vdW-DF-cx predicts that RbScGeBr$_{6}$ (P312) (remark: doubtful) has an electron effective mass of 4.44 electron masses. DFT-PBEsol predicts that SnGeSSe (R3m) (remark: doubtful: it relaxed to a cell whose proportions differ from the given one's by over 8%; without LO-TO splitting) has a highest zone-center phonon of 204 cm⁻¹. hybrid DFT (HSE06) gives wolframite-type NiMoO$_{4}$ (-3% biaxial strain in the (001) plane, other dimensions held) (remark: not the ground state; without LO-TO splitting) a highest zone-center phonon of 933 cm⁻¹. Experiment gives unstrained NiMoO4 (P2/c) a highest zone-centre phonon of 852 cm⁻¹ (polycrystal, 295 K, Raman spectroscopy). DFT-PBEsol predicts that V$_{4}$CuGa (Cmmm) (remark: without LO-TO splitting) has a highest zone-center phonon of 292 cm⁻¹. SevenNet-0 (machine-learned potential) predicts that Li2CdGeS3Se (Cm) has a bulk modulus of 31 GPa. rev-vdW-DF2 gives K$_{2}$CdGeTe$_{4}$ (I$\bar{4}$) a volume of 37.3 Å³ per atom. DFT-PBEsol gives zinc-blende AlSb a volume of 29.3 Å³ per atom. When it is measured, the volume is 28.86 Å³/atom (diffraction). SCAN0 gives CaMg$_{2}$Bi$_{2}$ (P$\bar{3}$m1) (-0.75% biaxial strain in the (0001) plane) a theoretical band gap of 1.85 eV. hybrid DFT (HSE06) predicts that GaB$_{2}$Sb$_{3}$ (P3m1) (remark: doubtful) has a theoretical band gap of 0.22 eV. r²SCAN+rVV10 gives CaZn$_{3}$S$_{2}$Se$_{2}$ (Amm2) a hole mass (harmonic mean over directions) of 0.515 m_e. DFT (r2SCAN) gives Mo (Im-3m) (+1.6% biaxial strain in the (111) plane, other dimensions held) a phonon-limited resistivity at 300 K of 6.1 μΩ cm. As measured, unstrained Mo (Im-3m) has a resistivity of 5.34 μΩ cm (polycrystal, 293 K, handbook value). DFT (LDA) predicts that Ag$_{2}$Ga$_{2}$TeS$_{3}$ (C2) has a volume of 22.4 Å³ per atom. HISS gives TiV2Ru (F-43m) (at 9 GPa) a density of states within about 0.2 eV of the Fermi level of 0.915 states/eV per atom and a mean Fermi velocity of 4.536 10⁵ m/s. DFT (r2SCAN) gives V2Al3 (C2/m) (remark: without LO-TO splitting) a highest zone-center phonon of 378 cm⁻¹. DFT-PBEsol gives Ac$_{4}$N$_{2}$S$_{3}$ (C2/m) a lattice constant a of 14.13 Å, a lattice constant b of 4.180 Å, a lattice constant c of 10.82 Å, a density of 7.013 g/cm³, a mean distance to the nearest neighbour of 2.596 Å and a β of the conventional cell of 130.1 °. DFT (r2SCAN) gives Ga3AlP2Bi2 (R3m) a volume of 25.9 Å³ per atom.